Computed values

strontium zirconium selenide (SrZrSe₃) (Pnma, #62); HSE06+D3; computed band gap 0.6 eV
Cu16Cd7GeSi8Se24S8 (Cm); r2SCANh; computed band gap 1.7 eV
bismuth copper hafnium oxide (Bi₇Cu₁₆HfO₃₂) (C2, #5); r2SCAN+U; computed band gap 0.0 eV
FeIn₈(PF₆)₇F₆ (P1, #1); r2SCAN; computed band gap 1.8 eV
TbSbTe₃ (R3m, #160); r2SCAN+rVV10 (remark: 4f levels left out); computed band gap 0.9 eV
Ga₂(SO₄)(TeO₃)(OH)₂ (P2₁/m, #11); DD-RSH-CAM with spin-orbit coupling; computed band gap 7.8 eV
thallium strontium chloride (TlSrCl₃) (Pnma, #62); r2SCAN; computed band gap 4.7 eV
CaZr(BO₃)₂ (R-3, #148); PBE0; computed band gap 7.1 eV
ytterbium silicide (Yb₅Si₃) (P6₃/mcm, #193); r2SCAN; computed band gap 0.0 eV
AsTe5 (Cmmm); r2SCAN+rVV10; computed band gap 0.0 eV
Ca₁₆TiGe₁₅N₃₂ (I-4, #82); r2SCANh; computed band gap 4.2 eV
GaAlAsP (R3m, #160); HSE06; computed band gap 2.1 eV
BiSb (R3m); r2SCAN+D4 (remark: without spin-orbit coupling); computed band gap 0.0 eV
Pb₇Al₁₆SbTe₃₂ (I422, #97); HSEsol; computed band gap 0.0 eV
ThCu₂Ga₂ intermetallic (P4/nmm, #129); r2SCAN; computed band gap 0.0 eV
magnesium zinc oxide (Mg₅ZnO₆) (C2/m, #12); HSE06; computed band gap 5.5 eV
LiMg2GaTe4 (I-42m); DD-r2SCANH with spin-orbit coupling; computed band gap 2.9 eV
CsCOF₃ (P2₁/c, #14); DD-RSH-CAM with spin-orbit coupling; computed band gap 12.0 eV
gadolinium chromium oxide (GdCrO₃) (Pnma, #62); r2SCAN+U+rVV10; computed band gap 3.0 eV [lab value: band gap = 3.21 eV (powder, UV-Vis diffuse reflectance)]
Ga₈AsP₇ (F-43m, #216); HSE06; computed band gap 2.1 eV
bismuth scandium telluride (BiScTe₃) (R3m, #160); r2SCAN; computed band gap 1.3 eV
CuBC4N4 (P-43m); HSE06; computed band gap 4.8 eV
silver indium tin selenide (AgInSnSe₄) (I-4, #82); DD-r2SCANH with spin-orbit coupling; computed band gap 1.7 eV [lab value: AgInSnSe4 (tetragonal): band gap = 0.94 eV]
ThP2 (Pnma); r2SCAN; computed band gap 0.0 eV